DFT-HSE06 gives the (001) surface of IrRh2 in I41/amd (22.8 Å film) a computed band gap of 0.00 eV.

DFT-PBEsol gives CaFe3O4 in Pm-3m a volume of 10.5 Å³ per atom.

DFT-HSE06 gives the (100) surface of Co3Ga2Ge2 in Immm (3.9 Å film) a density of states within about 0.2 eV of the Fermi level of 0.399 states/eV per atom.

DFT (LDA) predicts that a (110) slab of Po2 Rb3 Se2 Ta1 in Fmm2 (12.7 Å film) has a surface energy of 0.25 J/m².

rVV10 predicts that a two-dimensional structure of As1 Cu1 Se2 in Pnma (1 layer) has an energy of formation of 0.02 eV per atom.

DFT-HSE06 predicts that a (001) slab of Ge1 Ni1 V1 in P2₁/m (13.4 Å film) has a computed band gap of 0.00 eV.

DFT (LDA) gives Hf substituting for La in LaNi4Si in Cmmm (1 in 6) (remark: doubtful: it includes the strain energy of another functional's geometry) a substitution energy of -0.19 eV.

GAM predicts that a neutral Pt vacancy (site 2 of 3) in ZrPt5Zn4 in P4/mmm (40-atom cell) has a density of states within about 0.4 eV of the Fermi level of 0.373 states/eV per atom.

rev-vdW-DF2 predicts that PbO (plumbous oxide) in Pnma has a volume of 19.1 Å³ per atom. In experiments on PbO (P4/nmm), the volume is 19.65 Å³/atom (30 K, diffraction).

DFT-PBEsol gives a (100) slab of Au6 In2 Sn1 in C2/m (4.3 Å film) a surface energy of 0.78 J/m².

SOGGA gives a (112̄0) slab of ordered In₀.₂₅Ga₀.₇₅P₀.₂₅As₀.₇₅ in R3m (10.1 Å film) an electron affinity of 4.15 eV.

DFT (LDA) gives the (11-20) surface of V3CoNi2Si3 in P3m1 (5.6 Å film) a density of states within about 0.2 eV of the Fermi level of 0.993 states/eV per atom.

HSE12s predicts that a neutral Sb antisite on the As site (site 1 of 4) in Al3 As4 In4 Sb3 in Imm2 (28-atom cell) has a computed widest gap near the Fermi level of 0.852 eV and a computed gap between filled and empty levels of 0.852 eV.

optB88-vdW predicts that Ba1 S1 Se5 Ta2 in Cm has a hole mass (harmonic mean over directions) of 0.407 m_e.

DFT-PBEsol predicts that a neutral Hg self-interstitial in Hg2 Se2 Te5 Zn5 in P1 (28-atom cell) has a computed widest gap near the Fermi level of 0.329 eV and a computed gap between filled and empty levels of 0.329 eV.

DFT-r2SCAN predicts that Ag7 Co9 in P3m1 (remark: doubtful: it includes the strain energy of another functional's geometry) has an energy of formation of 0.28 eV per atom.

PBEsol+D3 predicts that P substituting for S in Cu2HgSnS2Se2 in C2 (1 in 8) (remark: doubtful: it includes the strain energy of another functional's geometry) has a substitution energy of 1.12 eV.

DFT-PBEsol predicts that the (010) surface of Ba2AuN2 in C2/c (8.5 Å film) has a surface energy of 0.55 J/m².

DFT-PBEsol gives Al1 Cu1 S1 Te1 in Cc an elastic Debye temperature of 298.8 K.

DFT (LDA) predicts that a Pt-for-Ru substitution (site 1 of 2) in Al6 Co1 Rh2 Ru3 in C2/m (1 in 6) has a density of states within about 0.4 eV of the Fermi level of 0.310 states/eV per atom.

DFT-r2SCAN gives a Ca-for-In substitution in D019 Ni₃In (1 in 6) (remark: doubtful: it includes the strain energy of another functional's geometry) a substitution energy of 1.02 eV.

DFT-HSE06 predicts that the (100) surface of EuFeO3 in Pnma (8.0 Å film) (remark: not the ground state; doubtful: the result may owe much to the strain of another method's geometry) has a net moment of 2.20 μB per atom.

DFT-PBEsol predicts that Co2 Ge2 Hf1 in Fmmm (remark: doubtful: it relaxed to a cell whose proportions differ from the given one's by over 8%) has a density of states within about 0.4 eV of the Fermi level of 0.676 states/eV per atom.

DFT-PBEsol gives a (101̄0) slab of Bi1 Ca1 Cu1 in P6̄2m (18.6 Å film) a work function of 2.52 eV.